Simulation summary

Compound  Symmetry  System  experiment  Functional  Remark  Result
Ga4AlBN6  R3  pressure: 6 GPa  -  HSE06  -  theoretical direct band gap 4.298 eV
scandium zirconium tin nitride ScZrSnN  P-3m1  -  -  r²SCAN  -  density 6.526 g/cc; mean nearest-neighbor separation 2.464 Å; a-axis length 3.293 Å; cell length c 14.57 Å; ⟨d⟩ from the Zr site to its 3 NNs 2.281 Å
B2Al3N3P2  R3m  -  -  PBEsol  -  bulk elastic modulus 155 GPa
wurtzite InP  P63mc  +1.5% axial strain along [1-100] at fixed cross-section  InP (P63mc): band gap 1.42 eV (nanostructure, 300 K, photoluminescence)  GLLB-SC  -  theoretical band gap 1.3 eV
AgPS  Pnma  -  -  r²SCAN  -  lowest optical-branch frequency at the BZ center (negative for an imaginary mode) 15.66 cm^-1
Mg-Pt-Pd-Al compound MgPtPdAl  F-43m  -  -  SCAN+rVV10  -  volume 14 Å^3/atom
YIn2Sc3O6  C2/m  -  -  AM05  -  electronic density of states near the Fermi level (within about 0.4 eV) 0.346 states/eV per atom
Hg2ZnSeTe2  Imm2  ε_[100] = -3.6%, uniaxial  -  LDA  -  volume 29 Å^3/atom
SrLuCuSe3  Cmcm  -  -  HSE03  -  theoretical band gap 1.8 eV
rubidium potassium gold arsenide RbKAuAs  P21/m  biaxially strained by -2.25% in the (010) plane, cell otherwise fixed  -  r²SCAN  -  mean nearest-neighbor separation 2.933 Å; shortest Rb nearest-neighbour distance 3.428 Å; distance from Rb to its farthest first-shell neighbor 4.198 Å
Cu-Au compound CuAu  P6/mmm  -  -  r2SCAN+D3(BJ)-ATM  -  electronic density of states near the Fermi level (within about 0.2 eV) 0.307 states/eV per atom
sodium copper carbide NaCuC2  P4/mmm  -  -  r²SCAN  -  lowest optical-branch frequency at the BZ center (negative for an imaginary mode) 98.70 cm^-1
ordered SrSe0.8Te0.2  Immm  ε_[001] = +1.2%, uniaxial  -  r²SCAN  without LO-TO splitting  maximum zone-center phonon frequency (no LO-TO splitting) 175 cm^-1
Ta-Ir-Cu compound Ta3Ir4Cu  Pmmm  -  -  PBEsol  -  volume 15 Å^3/atom
cadmium antimonide Cd3Sb2  P-3m1  -  -  WC  -  electronic density of states near the Fermi level (within about 0.2 eV) 0.350 states/eV per atom
Ga3AlN4  R3m  -  -  PET-OMAD-S+D3(BJ) (machine-learned potential)  -  lowest optical-branch frequency at the BZ center (negative for an imaginary mode) 100.9 cm^-1; lattice thermal conductivity (κ_xx + κ_yy + κ_zz)/3 at room temperature 122.2 W m-1 K-1; basal-plane (⊥ c) lattice thermal conductivity at room temperature 143.7 W m-1 K-1; average lattice thermal conductivity of the isotopically pure crystal at room temperature 135.1 W m-1 K-1